First-principles data

formula, symmetry, system, lab value, functional, calculated bandgap energy [eV]
La₂CuZnSi₂, P6̄m2, -, -, HSE06, 0.0
Ti4Co3Pt, C2/m, -, -, HSE06, 0.0
WTiO4, P21, "(001) surface, 15.2 Å film", -, r2SCAN, 0.2
Hf₂TiIrO₈, -, "(010) film, ~10 Å thick ({110} of the parent tetragonal lattice), outermost O replaced by Se", -, HSE06, 0.0
Mg₂AgAlSe₄, I4̄2m, "(100) surface, t_film = 5.9 Å", -, r2SCAN, 1.7
La₂CrAl₃, P6₃/mmc, "(101̄0) surface, t_film = 9.9 Å", -, HSE06, 0.0
PrAlGe, I4₁md, "(110) surface, t_film = 4.4 Å", -, PBEsol, 0.0
Ta₂Ru, I4/mmm, -, -, WC, 0.0
Li6S2Se, I4/mmm, "(101) surface, 7.9 Å film", -, LDA, 3.3
Sr₂CaGa₂Ge₂, Immm, "(010) surface, t_film = 11.6 Å", -, HSE06, 0.0
ZnBi2O6, P-31m, "(11-20) surface, 10.9 Å film", "ZnBi2O6 (P42/mnm): band gap = 1.8 eV (approximate, n-type conducting)", HSE06, 2.0
Cu4SnSiS6, Cm, -, "Cu2Sn0.5Si0.5S3 (alloy, Cc): band gap = 1.4 eV", PBEsol, 0.0
VMo₄, C2/m, "(100) surface, t_film = 12.6 Å", -, HISS, 0.0
Bi₂STeI₂, Pm, "sheet, 2 ML", -, HSE06+D3, 1.6
CrRh, Cmmm, "(100) surface, 8.6 Å film", -, r2SCAN+rVV10, 0.0
MgPbF₆, R3̄, "(112̄0) surface, t_film = 13.3 Å", -, r2SCAN+SOC, 3.3